Within r²SCAN, TaWIr$_6$ in P4/mmm is found to have a formation energy of -0.53 eV/atom.
Within r²SCAN, PtCu3 in Pm-3m is found to have a formation energy of -0.16 eV/atom. In the lab, it shows a formation enthalpy of -43.2 kJ/mol.
Within r²SCAN, MgZr$_2$Au$_6$ in C2/m is found to have a formation energy of -0.59 eV/atom.
Within r2SCAN+U, TlGa$_2$NpBr$_6$ in P2$_1$/c is found to have a formation energy of -1.17 eV/atom.
Within r²SCAN, VCr$_2$Pt$_9$ in P4/mmm is found to have a formation energy of -0.41 eV/atom.
TiMnGaC in P$\bar{3}$m1 was studied in r²SCAN, where its formation energy equals -0.50 eV/atom.
PbAc$_2$Br$_2$ in R$\bar{3}$m was studied in r2SCAN+rVV10, where its formation energy equals -1.59 eV/atom.
Within r²SCAN, Pd$_8$Zn$_2$In in Immm is found to have a formation energy of -0.38 eV/atom.
Mg3In in R-3m was studied in r²SCAN, where its formation energy equals -0.11 eV/atom.
Within r²SCAN, SrLa$_2$Ni in R3m is found to have a formation energy of -0.09 eV/atom.
BaUNbO$_6$ in P$\bar{3}$1c was studied in r2SCAN+U, where its formation energy equals -3.34 eV/atom.
C$_{17}$H$_{15}$N$_3$ in P$\bar{1}$ was studied in r2SCAN+rVV10, where its formation energy equals 0.00 eV/atom.
Within r2SCAN+rVV10, BaCuAmSe$_3$ in Cmcm is found to have a formation energy of -1.68 eV/atom.
LaAg$_2$Au$_2$ in C2/m was studied in r²SCAN, where its formation energy equals -0.46 eV/atom.
Within r²SCAN, BaPd2In4 in Pnma is found to have a formation energy of -0.62 eV/atom.
Within r²SCAN, LaY$_2$In in P4/mmm is found to have a formation energy of -0.33 eV/atom.